Ba₂ZrPbO₆ in Fm-3m, +1% uniaxial strain along [111]; r2SCAN meta-GGA (remark: without LO-TO splitting); maximum zone-center phonon frequency (no LO-TO splitting) 744 cm^-1
Zr4C2AsSe in P-6m2; PET-MAD-S 1.6 (machine-learned potential); wavenumber of the lowest-lying optical phonon at the Brillouin zone centre (negative if imaginary) 93.36 cm^-1
CsRbLi₂Te₂ in P4mm; AM05; static dielectric constant κ 9.1
In₃AlO₆ in P-6m2, +1.6% uniaxial strain along [11-20]; GW (G0W0 from HSE06); computed minimum vertical band gap 3.725 eV
epsilon-Cu₃Sn in Pmmn, -0.8% biaxial strain in the (001) plane; DFT (PBEsol); computed band-gap energy 0.00 eV; vs measured: unstrained Cu3Sn (Cmcm): band gap = 0 eV (metallic, no gap)
Ta2W2Ru in I4/mmm; DFT-LDA; density of states within about 0.2 eV of the Fermi energy 0.782 states/eV per atom
CoGeN₂ in P6₃/mmc; DFT-LDA; density of states within about 0.2 eV of the Fermi energy 0.801 states/eV per atom
BaPtSn in P-6m2; DFT-LDA; formation energy from the elements -0.77 eV per atom
Zn₂Cd₂SSeTe₂ in Fmm2; HSE06 hybrid DFT; average distance from Zn to its 4 nearest neighbors 2.560 Å
PrRhSi in P4/nmm; HSE06 hybrid DFT; magnetic moment 0.76 μB/atom
AlAsSiSe in P3m1, +1% uniaxial strain along [11-20]; r2SCAN+D3(BJ); computed minimum vertical band gap 1.808 eV
Cd₄SnGeO₈ in C2/m, +1.5% biaxial strain in the (010) plane; r2SCAN+D3(BJ); energy difference ΔE with respect to the unstrained lattice 3.808 meV per atom; average in-plane normal stress (+ tensile, − compressive) 3.103 GPa
Rb₂NaInF₆ in I4/m; r2SCAN meta-GGA; double refraction (n_e − n_o) 0.000
Sr₃AsFBr₂ in P4/mmm; DFT (PBEsol); elastic stiffness constant C13 8.09 GPa; elastic stiffness constant C33 78.86 GPa; elastic stiffness constant C44 14.13 GPa; Poisson's ratio from the Hill-averaged bulk and shear moduli 0.238; aggregate compressional wave velocity V_P 4.019 km/s; polycrystalline transverse sound velocity 2.357 km/s
Pd₅AlGe in P4/mmm; MACE-MPA-0 (machine-learned potential) (remark: without LO-TO splitting); maximum zone-center phonon frequency (no LO-TO splitting) 232 cm^-1
Mn₂CoZn in P4mm, +1.5% biaxial strain in the (100) plane; PET-OMat-S (machine-learned potential) (remark: without LO-TO splitting); maximum zone-center phonon frequency (no LO-TO splitting) 241 cm^-1
Ca₂GaSbO₆ in C2/m; r2SCAN meta-GGA; formation energy from the elements -2.47 eV per atom
Nb₂MoAlC₂ in P6₃mc; rev-vdW-DF2; atomic volume 13.0 Å³/atom
B₄N₃P in P3m1; PET-OMat-S (machine-learned potential); atomic volume 7.2 Å³/atom
Ba3Bi4O9 in R32; AM05 (remark: doubtful: it includes the strain energy of another functional's geometry); formation energy from the elements -1.70 eV per atom
W2CoIr3 in R-3m; HSE06 hybrid DFT (remark: not the ground state); wavenumber of the lowest-lying optical phonon at the Brillouin zone centre (negative if imaginary) -94.39 cm^-1
CoAl3 in P63/mmc; PET-OMat-S (machine-learned potential); elastic stiffness constant C44 56.28 GPa; Poisson's ratio from the Hill-averaged bulk and shear moduli 0.309; aggregate compressional wave velocity V_P 6.919 km/s; polycrystalline transverse sound velocity 3.637 km/s; θ_D from the mean sound velocity 500.7 K
Cu₄Ni₂Sn₃Sb₃ in R32; HISS+SOC; density of states within about 0.4 eV of the Fermi energy 0.306 states/eV per atom; mixing enthalpy with respect to P-6m2 Ni₂SnSb and P-6m2 Cu₂SnSb 8.094 meV per atom
Li₃BrI₂ in Imm2; r2SCAN meta-GGA; atomic volume 30.1 Å³/atom